First-principles data

compound  space group  case  functional  remark  volume [Å³/atom]  measured
Pd2Ni5  C2/m  no spin  PBEsol  -  11.6  -
L12 TiZn3  Pm-3m  -  PBEsol  -  14.3  volume = 15.20 Å³/atom (diffraction)
Mg3ZnSe4  Pm-3m  -  PBEsol  -  19.8  -
CoPd  R-3m  +1% uniaxial deformation along [0001]  PBEsol  -  12.8  -
L12 PdAu3  Pm-3m  -  EAM (force field)  -  16.4  -
Au3NbSe4  P-43m  -  PET-OMAD-S (machine-learned potential)  -  27.5  -
AlB2N2P  Imm2  ε_biax = -3.6% in the (001) plane  SevenNet-l3i5 (machine-learned potential)  doubtful: it relaxed to a cell whose proportions differ from the given one's by over 8%  13.0  -
CsCl-type RuTi  -  -  RPBE  -  15.0  volume = 14.47 Å³/atom (diffraction)